AuCoO<sub>2</sub> (P6<sub>3</sub>/mmc) by hybrid DFT (HSE06) -> calculated largest energy gap near the Fermi level 1.508 eV, calculated HOMO-LUMO energy gap ΔE<sub>HL</sub> 1.508 eV
alpha-NiMoO<sub>4</sub> (C2/m) by HSE03 -> calculated largest energy gap near the Fermi level 3.715 eV, calculated HOMO-LUMO energy gap ΔE<sub>HL</sub> 3.715 eV, maximum local spin moment 1.714 μB [experimental value: band gap = 2.2 eV, ordered moment = 1.62 μB (for Ni, 1.5 K, neutron powder diffraction)]